[PET-OMat-S (machine-learned potential)] ScTi₅W₂Zn₄ [I4/mmm]: volume = 16.5 Å³/atom
[HSE06+D3] orthorhombic Sb₂Se₃: volume = 27.6 Å³/atom; vs observed: volume = 26.92 Å³/atom (diffraction)
[r2SCAN] MgZn₂Sn₃O₆ [Fmm2]: volume = 16.2 Å³/atom
[r2SCAN] Be₂Zn₃Se₄Te [R3m], -1% biaxial strain in the (11-20) plane: volume = 21.3 Å³/atom
[PBEsol+D3] LiSrAs [P6̄m2]: volume = 23.1 Å³/atom; vs observed: LiSrAs (Pnma): volume = 23.13 Å³/atom (295 K, diffraction)
[r2SCAN+rVV10] RhPt₃ [I4/mmm]: volume = 14.8 Å³/atom
[MACE-MPA-0 (machine-learned potential)] cubic CaSiO3 perovskite [Pm-3m]: volume = 9.4 Å³/atom; vs observed: CaSiO3 (P-1): volume = 13.26 Å³/atom (diffraction)
[MACE-MPA-0 (machine-learned potential)] Au₂Al₂SSe₃ [C2]: volume = 24.5 Å³/atom
[r2SCAN+rVV10] Ca₂PdNiZn [Imm2], +3% biaxial strain in the (001) plane: volume = 20.5 Å³/atom
[PBEsol] AgInTe₂ [I4̄2d]: volume = 33.0 Å³/atom; vs observed: volume = 33.02 Å³/atom (diffraction)
[PET-MAD-S 1.6 (machine-learned potential)] RbGaF₄ [P4/mmm]: volume = 15.3 Å³/atom
[HSE06+D3(BJ)] BiYO₃ [R3̄]: volume = 14.8 Å³/atom
[SevenNet-0 (machine-learned potential)] Ti₂AgAl₃ [R3̄m]: volume = 16.6 Å³/atom
[BEEF-vdW] AgIn2 [Fm-3m]: volume = 26.7 Å³/atom; vs observed: AgIn2 (I4/mcm): volume = 22.17 Å³/atom (diffraction)
[PBEsol] Sr₂Ca₂Zn₂Bi₃As [Cm]: volume = 28.7 Å³/atom
[Stillinger-Weber (force field)] Zn₄SSe₃ [P3m1], -1% biaxial strain in the (0001) plane: volume = 21.8 Å³/atom